zinc-blende SiGe (F-43m), (110) surface, 7.8 Å film, hydrogen-capped / DFT (PBE) / ionization potential: 4.59 eV
WS2 (tungsten disulphide) (P63/mmc), 2D sheet, 1 ML / optB88-vdW / ionization potential: 5.96 eV [measured: WS2 (R3m): ionisation energy = 5.74 eV (film, 1 layer)]